Crystal & Space group & System & Theory & Result & observed \\
\hline
Al2As2In3P3 & R3m, no. 160 & P = 1.5 GPa & DFT (r2SCAN) & a 4.080 angstrom; lattice parameter c 50.15 angstrom; volumetric mass density 4.419 g/cc; average nearest-neighbour interatomic distance 2.468 angstrom & - \\
Mg2Si (magnesium silicide) & Fm-3m, no. 225 & +2% equibiaxial strain in (111) & DFT (r2SCAN) & a 6.397 angstrom; volumetric mass density 1.947 g/cc; average nearest-neighbour interatomic distance 2.727 angstrom; shortest Si–neighbor distance in the first coordination shell 2.727 angstrom; longest Si bond length in the first coordination shell 2.784 angstrom; strain component in the direction normal to (111) -0.757 % & unstrained Mg2Si (antifluorite, Fm-3m): a = 6.34 Å, density 1.99 g/cm³ \\
GeMn2Ni & P4/mmm, no. 123 & - & DFT (r2SCAN) & a 3.797 angstrom; lattice parameter c 3.691 angstrom; volumetric mass density 7.527 g/cc; average nearest-neighbour interatomic distance 2.648 angstrom; Mn–neighbour distance averaged over the 12 closest atoms 2.660 angstrom & - \\
In3AlN3As & P3m1 & - & DFT (r2SCAN) & a 3.646 angstrom; lattice parameter c 11.88 angstrom; volumetric mass density 5.932 g/cc; average nearest-neighbour interatomic distance 2.120 angstrom & - \\
ScGaAl2N4 & R3m & +0.75% biaxial strain in the (0001) plane & DFT (r2SCAN) & a 3.217 angstrom; lattice parameter c 31.59 angstrom; volumetric mass density 3.953 g/cc; average nearest-neighbour interatomic distance 1.934 angstrom; shortest Sc–neighbor distance in the first coordination shell 2.032 angstrom; longest Sc bond length in the first coordination shell 2.129 angstrom & - \\
Ga3Al2P2Sb3 & R3m & - & hybrid DFT (HSE06) & a 4.149 angstrom; lattice parameter c 51.04 angstrom; volumetric mass density 4.521 g/cc; average nearest-neighbour interatomic distance 2.484 angstrom; shortest P–neighbor distance in the first coordination shell 2.377 angstrom; longest P bond length in the first coordination shell 2.487 angstrom & - \\
CeHSe & P6_3/mmc, no. 194 & - & DFT (PBEsol) & a 3.956 angstrom; lattice parameter c 7.749 angstrom; volumetric mass density 6.961 g/cc; average nearest-neighbour interatomic distance 2.521 angstrom & a = 4.064 Å \\
V5W4 & P-3m1, no. 164 & - & DFT (r2SCAN) & a 4.330 angstrom; lattice parameter c 7.941 angstrom; volumetric mass density 12.75 g/cc; average nearest-neighbour interatomic distance 2.639 angstrom & - \\